DFT results

## Ta24Tl3S16 (P-1)
DFT (r2SCAN) results
volume per atom: 19.8 Å3/atom

## Ba16GdSc15O40 (Pm)
DFT (r2SCAN) results
volume per atom: 15.8 Å3/atom

## AlPt2Si (Pmn2_1)
DFT (r2SCAN) results
volume per atom: 15.2 Å3/atom

## Ag2La5Sb (I4/mcm)
r2SCAN+rVV10 results
volume per atom: 30.4 Å3/atom

## CuInZr2S6 (P-1)
r2SCANh results
volume per atom: 22.1 Å3/atom

## Al4Au8Ca (I4/mmm)
DFT (r2SCAN) results
volume per atom: 17.7 Å3/atom

## TaScO4 (Cmmm)
DFT (r2SCAN) results
volume per atom: 11.9 Å3/atom

## BeTa4Si3As4 (P-42m)
DFT (r2SCAN) results
volume per atom: 15.8 Å3/atom

## Be3HgTe4 (P-4m2)
r2SCAN+rVV10 results
volume per atom: 25.1 Å3/atom

## InPt2Sb (P-6m2)
DFT (r2SCAN) results
volume per atom: 20.4 Å3/atom

## ordered Cd0.5Zn0.5Se0.5S0.5 (Pna2_1)
DFT (r2SCAN) results
volume per atom: 23.9 Å3/atom

## Cu2YAs2 (P-3m1), nonmagnetic calculation
r2SCAN+rVV10 results
volume per atom: 18.3 Å3/atom

## Na3SbO (Cmc2_1)
r2SCAN+rVV10 results
volume per atom: 23.5 Å3/atom

## Nb24O25 (P4/mmm)
DFT (r2SCAN) results
volume per atom: 12.4 Å3/atom

## Hg2Ta3Sc2C4 (P-3m1)
DFT (r2SCAN) results
volume per atom: 14.2 Å3/atom

## Cu4Ni3CoV4 (P4mm)
DFT (r2SCAN) results
volume per atom: 11.6 Å3/atom

## MoPbO4 (I4_1/amd)
DFT (r2SCAN) results
volume per atom: 17.1 Å3/atom
experiment: MoPbO4 (I41/a): volume = 14.90 Å³/atom (diffraction)

## L12 TiIr3 (Pm-3m)
DFT (r2SCAN) results
volume per atom: 14.3 Å3/atom
experiment: volume = 14.36 Å³/atom (diffraction)

## BiHf6Mg29N4 (P3m1)
DFT (r2SCAN) results
volume per atom: 20.7 Å3/atom

## Pa3Ho3Ce2O16 (Im-3m)
hybrid DFT (HSE06) results
volume per atom: 12.8 Å3/atom

## Hf6ScLu7N14 (P1)
DFT (r2SCAN) results
volume per atom: 12.3 Å3/atom

## Pd11GdCa3NaO16 (Cm)
DFT (r2SCAN) results
volume per atom: 12.1 Å3/atom

## Mn3O2(TeO3)2 (C2/m)
r2SCAN+U+rVV10 results
volume per atom: 14.3 Å3/atom

## Cs4Ga2(NH2)(OH)2F7 (P1)
hybrid DFT (HSE06) results
volume per atom: 17.5 Å3/atom

## ZnTa13C14 (R-3)
DFT (r2SCAN) results
volume per atom: 11.1 Å3/atom

## V2SiO4 (Pmma)
DFT (r2SCAN) results
volume per atom: 10.1 Å3/atom

## α-V2Zn3O8
r2SCAN+U results
volume per atom: 11.1 Å3/atom

## β-TeO2 (Pbca)
r2SCAN+D4 results
volume per atom: 15.4 Å3/atom
experiment: volume = 15.36 Å³/atom (diffraction)

## AlOsTi2 (Fm-3m)
DFT (r2SCAN) results
volume per atom: 15.1 Å3/atom

## ordered NiSn0.5Ge0.5 (Pmmn)
DFT (r2SCAN) results
volume per atom: 15.3 Å3/atom

## Cs5AsS4F2 (Amm2)
HSEsol results
volume per atom: 35.2 Å3/atom

## Ga2In4CuRh5 (Pmmn)
r2SCAN+rVV10 results
volume per atom: 15.4 Å3/atom